Calculated properties

B2 nickel monoaluminide (110), d_slab = 10.1 Å
functional: LDA
work function: 4.88 eV
observed: work function 4.8 eV (single crystal, (110) face)

TaWMo (100) in Fmm2, no. 42, d_slab = 4.8 Å
functional: PBEsol
work function: 4.09 eV